We ran r2SCAN+rVV10 on tetragonal La4SbO4Cl2 [No. 139] and found that its volume is 20.9 Å³/atom.
When rhombohedral CdSnAs2 (cadmium tin arsenide) [No. 160] is calculated with r2SCAN+rVV10, the energy of formation is -0.11 eV/atom. Experiment gives CdSnAs2 (I-42d) a formation enthalpy of -60.7 kJ/mol.
When GaZr4Se4S4 [F-43m] is calculated with r²SCAN, the calculated band gap is 0.00 eV.
We ran PBEsol on a (210)-oriented cubic intermetallic HfAuIn surface [No. 216] and found that its work function is 4.22 eV.
When Ca substituting for La in double perovskite PtMgLa2O6 is calculated with the study of a defect (r2SCAN+rVV10, against HSE06's band edges, with one trapped carrier's self-interaction removed), the defect's formation energy in mid-gap, under the growth that favours it is -0.47 eV.
When Ta15C14 [Immm] is calculated with r²SCAN, the bulk modulus is 324 GPa.
When orthorhombic sodium zinc selenide Na2ZnSe2 [No. 72] is calculated with HSE06, the calculated band gap is 2.81 eV. When it is measured, the band gap is 2.9 eV (powder, diffuse reflectance).
We ran r²SCAN on hexagonal B2O3 (boron oxide) [No. 193] and found that its volume is 11.7 Å³/atom. Experimentally, B2O3 (P3121) has a volume of 9.05 Å³/atom (diffraction).
When the (100) surface of Ti4As3 [I-43d] is calculated with r²SCAN, the work function is 4.17 eV.
When monoclinic Ba7Hf4O17 [No. 14] is calculated with r2SCAN+rVV10, the density is 7.31 g/cm³, the energy above competing phases is 31 meV/atom and the cohesive energy is 6.54 eV/atom.
When calcium metagermanate perovskite [No. 62] is calculated with PBEsol, the density is 5.13 g/cm³ and the energy above competing phases is 48 meV/atom. In experiments on CaGeO3 (Pnma), the density is 5.17 g/cm³ (perovskite).
When tetragonal Os6Ti2Sc6SrBaSb2 [No. 99] is calculated with r²SCAN, the net moment is 0.00 μB/atom.
We ran r2SCAN+rVV10 on rhombohedral PbSb2As2P4O22 [No. 148] and found that its calculated least direct gap is 0.56 eV.
We ran r²SCAN on a (010)-oriented monoclinic intermetallic Fe8Ga surface [No. 12] and found that its surface energy is 2.34 J/m2.
We ran r2SCAN+rVV10 on a (110)-oriented monoclinic TiLi3NaTeSe3 surface [No. 4] and found that its surface energy is 0.32 J/m2.
When monoclinic lithium copper oxide LiCuO2 [No. 11] is calculated with r2SCAN+U+rVV10, the bulk modulus is 89 GPa.